First-principles data

According to MACE-MPA-0+D3(BJ) (machine-learned potential), BrCdI5InRb (P1, No. 1) (remark: doubtful: it relaxed to a cell whose proportions differ from the given one's by over 8%) has a volume per atom of 40.4 Å^3/atom.

At the EAM (force field) level, CuPdTa10 (P-1, No. 2) shows a volume per atom of 17.5 Å^3/atom.

At the rev-vdW-DF2 level, BrClOOs (C2/c, No. 15) shows a volume per atom of 19.9 Å^3/atom.

According to DFT (r2SCAN), MgPb4S2Se3 (R3m, No. 160) has a volume per atom of 26.5 Å^3/atom.

According to r2SCAN+SOC, Cu2GaLaSn (P4/nmm, No. 129) has a volume per atom of 19.8 Å^3/atom.

At the DFT (PBEsol) level, AgAl3In2Ti2 (Pmmm, No. 47) shows a volume per atom of 17.1 Å^3/atom.

According to PET-MAD-S 1.6 (machine-learned potential), Bi3Sr2 (Immm, No. 71) has a volume per atom of 35.8 Å^3/atom. Experimentally, Bi3Sr2 (Pnna) has a volume of 35.03 Å³/atom (diffraction).

According to DFT (PBEsol), NiPd5Ti2 (I4/mmm, No. 139) has a volume per atom of 14.0 Å^3/atom.